compound & symmetry & method & result & measured \\
\hline
RbNbO3 & Imma & r2SCAN meta-GGA & average volume per atom 33.5 Å³/atom & RbNbO3 (P-1): volume = 17.27 Å³/atom (diffraction) \\
Tl2NiCoCl6 & P4/mmm & r2SCAN+U & mass density 5.31 g/cm³; decomposition energy (negative if stable) 35 meV per atom & - \\
LiBaRhF$_6$ & F$\bar{4}$3m & r2SCAN meta-GGA & average volume per atom 14.1 Å³/atom & - \\
Rb$_2$SnO$_2$ & P2$_1$2$_1$2$_1$ & r2SCAN meta-GGA & net magnetic moment μ 0.00 μB per atom & - \\